Simulation summary

At the SevenNet-l3i5 (machine-learned potential) level, ScAlSi in I41md (remark: without LO-TO splitting) shows an ω$_{max}$(Γ) of 477 cm-1. At the Stillinger-Weber (force field) level, Cd4SSe3 in R3m shows a mean atomic volume of 26.9 Å³ per atom. Experimentally, MgO2 (Pa-3) has a density of 3.3 g/cm³. Experimentally, MgO2 (Pa-3) has a = 4.839 Å (nanostructure, powder XRD matched to a JCPDF card). At the r²SCAN level, pyrite-type magnesium peroxide shows an a-axis length of 4.834 Å, a mass per unit volume of 3.310 g/cc, an average nearest-neighbor distance of 1.685 Å and an average O nearest-neighbor distance of 1.488 Å. According to r²SCAN, orthorhombic Hg$_{2}$MgS$_{3}$ in Immm, #71 has a mean atomic volume of 20.1 Å³ per atom. At the SevenNet-l3i5 (machine-learned potential) level, monoclinic ZnCu$_{2}$GeSeS$_{3}$ in Cm, #8 shows a bulk elastic modulus of 67 GPa. At the r²SCAN level, tetragonal BiCdO$_{2}$I in I4mm, #107 shows an optical transition energy (median) of 5.725 eV. According to r²SCAN, BaFe2PAs in I4mm (-0.75% uniaxial strain along [100]) (remark: without LO-TO splitting) has an ω$_{max}$(Γ) of 421 cm-1. According to PET-OMat-S (machine-learned potential), orthorhombic PbSnMo in Ima2, #46 has an E$_{f}$ of 0.23 eV per atom. According to r²SCAN, tetragonal titanium monotelluride in I4$_{1}$md, #109 (fixed HfTe cell) has a wavenumber of the lowest-lying optical phonon at the Brillouin zone centre (negative if imaginary) of 96.03 cm-1. At the PBEsol level, Ta4NiCo in I422 shows a mean atomic volume of 15.1 Å³ per atom. At the TM level, Ga4Sn2TeS in I-4 shows a mixing energy relative to Ga$_{2}$SnTe and Ga$_{2}$SnS in the I-42d structure of 9.766 meV atom⁻¹. According to PET-OMat-S+D3(BJ) (machine-learned potential), trigonal ThNa$_{2}$Br$_{6}$ in P-31m, #162 has an E$_{f}$ of -1.94 eV per atom.